First-principles data

crystal	symmetry	system	functional	remark	atomic volume [Å³ per atom]	experiment
hexagonal Mg4CuPdGe2	#187	-1% strain applied along the [1-100] axis	DFT-r2SCAN	-	17.6	-
orthorhombic PtTi	#62	-	EAM (force field)	doubtful: it relaxed to a cell whose proportions differ from the given one's by over 8%	16.2	PtTi (Pm-3m): volume 16.26 Å³/atom (diffraction)